[BEEF-vdW] Pt2Cu3 (I4/mmm): near-Fermi-level density of states (DOS, window half-width ≈ 0.2 eV) = 0.499 states/eV per atom
[HSE06] CoUP2 (P4/nmm, tetragonal), [001] axis strained uniaxially by +2%: near-Fermi-level density of states (DOS, window half-width ≈ 0.2 eV) = 0.387 states/eV per atom, spin polarisation of the electronic states near the Fermi level = -5.30 %, largest local spin magnetic moment μ_spin = 1.826 Bohr magnetons
[revTPSS] Sn2Mg2CsAs3 (Pmmm, orthorhombic): near-Fermi-level density of states (DOS, window half-width ≈ 0.2 eV) = 0.165 states/eV per atom
[OFR2] Nb3P2 (P4/mbm): near-Fermi-level density of states (DOS, window half-width ≈ 0.2 eV) = 0.662 states/eV per atom
[r2SCAN] FeAl (Pm-3m): near-Fermi-level density of states (DOS, window half-width ≈ 0.2 eV) = 1.054 states/eV per atom, average Fermi velocity = 3.113 10⁵ m/s, spin polarisation of the electronic states near the Fermi level = -82.50 %, largest local spin magnetic moment μ_spin = 0.885 Bohr magnetons; vs measured: ordered moment = 0 μB (for Fe)
[HSE06] Hf2W7 (P-3m1): near-Fermi-level density of states (DOS, window half-width ≈ 0.2 eV) = 0.566 states/eV per atom
[PBEsol] Pt3Nb5 (P-4m2, tetragonal): near-Fermi-level density of states (DOS, window half-width ≈ 0.2 eV) = 1.198 states/eV per atom
[LDA] 1T-PtSe2 (P-3m1), +1.8% shear strain between [1-100] and [11-20]: near-Fermi-level density of states (DOS, window half-width ≈ 0.2 eV) = 0.242 states/eV per atom, average Fermi velocity = 3.793 10⁵ m/s